DFT results

Q: What does CHGNet 0.3.0+D3(BJ) (machine-learned potential) give for HfO2 (Pca21) (+1% uniaxial strain along [100])?
A: The mean atomic volume is 11 A^3/atom.
Experiment gives unstrained HfO2 (P21/c) a volume of 11.53 Å³/atom (diffraction).

Q: What does rev-vdW-DF2 give for Sn3CdO4 (C2/m, monoclinic)?
A: The mean atomic volume is 17 A^3/atom.

Q: What does LDA give for Ti3NbC4 (P-43m, cubic)?
A: The mean atomic volume is 13 A^3/atom.

Q: What does PBEsol+D3(BJ) give for Bi2Te2S (R-3m, rhombohedral)?
A: The mean atomic volume is 29 A^3/atom.
Measurements on it find a volume of 32.29 Å³/atom (diffraction).

Q: What does r²SCAN+rVV10 give for Na3As (P63/mmc)?
A: The mean atomic volume is 24 A^3/atom.
As measured, it has a volume of 25.17 Å³/atom (diffraction).

Q: What does r²SCAN give for BaSr2Ti3O9 (P-3m1, trigonal) (+0.5% biaxial strain parallel to (0001))?
A: The mean atomic volume is 12 A^3/atom.

Q: What does PBE give for In4AsN3 (P-43m) (+0.75% uniaxial strain along [001])?
A: The mean atomic volume is 19 A^3/atom.

Task: estimate the PBE+D3 result for Pb2In2O5 (Ima2, orthorhombic).
Answer: mean atomic volume 17 A^3/atom